Simulation summary

- orthorhombic Al2 Ru3 Si1 (No. 65): SCAN+rVV10 volume 12.6 A^3/atom
- CrNbZn4 (F-43m): PBEsol+SOC net magnetic moment μ 0.16 Bohr magnetons per atom
- monoclinic Cu1 I6 Ir1 (No. 12): rev-vdW-DF2 D_calc 6.594 g/cm^3, mean nearest-neighbour distance 2.640 Å, a 7.109 Å, cell parameter along the b axis 11.11 Å, cell length c 7.106 Å, angle β between the conventional lattice vectors a and c 114.1 °
- cubic Mo3 V1 (No. 225), at 5 GPa: r2SCAN optical reflectance for 589 nm light 59.86 %, real refractive index (589 nm) 3.777, imaginary part of the refractive index at 589 nm 3.849, real refractive index (193 nm) 0.886, imaginary part of the refractive index at 193 nm 3.292
- monoclinic Ge5 Sn1 (No. 11), +1.5% biaxial strain in the (001) plane: HSE06 computed energy gap 0.00 eV
- orthorhombic SiTe (silicon monotelluride) (No. 36), +0.75% uniaxial strain along [001]: TASK reciprocal of the direction-averaged inverse hole effective mass 0.678 m_e
- hexagonal Ag1 Cu6 In1 (No. 187): PBEsol E_form 0.03 eV atom⁻¹
- Al4Si3GeO14 (R-3m): rigid-ion Morse (force field) lowest zone-centre optic mode frequency (negative when imaginary) -112.5 cm⁻¹
- HgAlSbSe (R3m): PBEsol G_VRH 21.60 GPa, Young's modulus E in the Hill approximation 56.71 GPa, elastic modulus C11 81.10 GPa, elastic modulus C12 34.18 GPa, elastic modulus C13 32.49 GPa, elastic modulus C33 95.73 GPa
- rhombohedral Be2 Mg2 Te5 Zn1 (No. 160): PBEsol computed energy gap 0.00 eV
- orthorhombic Al1 Ge1 O5 Y1 (No. 55), +1.5% biaxial strain in the (010) plane: PBEsol energy relative to the unstrained structure 4.840 meV per atom, mean in-plane normal stress in the tension-positive convention 4.850 GPa
- L10 CoPt, spins parallel: SOGGA volume 12.8 A^3/atom [experiment: CoPt (P4/mmm): volume = 13.34 Å³/atom (diffraction)]
- orthorhombic Cu1 Mo1 (No. 62): optB88-vdW (remark: doubtful: it includes the strain energy of another functional's geometry) E_form 0.25 eV atom⁻¹
- monoclinic Au1 S3 Sr1 Y1 (No. 12): vdW-DF3-opt2 volume 22.7 A^3/atom
- tetragonal Hf1 Se4 Sr2 (No. 139), on the lattice of Ba2HfSe4: HSE06 computed energy gap 1.11 eV
- orthorhombic Mn1 O4 V1 (No. 26): HSE06 (remark: doubtful: it includes the strain energy of another functional's geometry) E_form -2.06 eV atom⁻¹
- AuIn2 (Fm-3m): r2SCAN volume 23.7 A^3/atom [experiment: volume = 22.91 Å³/atom (diffraction)]
- Ga2SeTe2 (Imm2), +1.5% uniaxial strain along [100]: PET-OMAD-S+D3(BJ) (machine-learned potential) volume 27.1 A^3/atom
- NiCu4 (P42/m), at 8 GPa: EAM (force field) volume 11.2 A^3/atom
- tetragonal Al3 Co2 Cu1 (No. 139): r2SCAN density of states N(E) averaged over approximately E_F ± 0.4 eV 0.471 states/eV per atom, G_VRH 96.73 GPa, Young's modulus E in the Hill approximation 245.2 GPa, elastic modulus C11 334.4 GPa, elastic modulus C12 61.55 GPa, elastic modulus C13 137.0 GPa
- tetragonal Cr2 Nb3 (No. 123): r2SCAN D_calc 8.304 g/cm^3, mean nearest-neighbour distance 2.680 Å, a 3.111 Å, cell length c 15.82 Å, average distance from the Nb site to the atoms in its nearest-neighbour shell 2.854 Å
- Pb2CrWO6 (Fm-3m): r2SCAN computed energy gap 0.00 eV
- As2Se3 (C2/m), +2% uniaxial strain along [010]: HSE06+D3 first-shell Se bond distance (max.) 2.849 Å, ⟨ε_⊥⟩ -0.805 %
- C5FeO5 (C2/c): PBEsol+DMFT largest persistent d-electron local moment in the paramagnet 0.035 μ_B, largest instantaneous d-shell magnetic moment 1.498 μ_B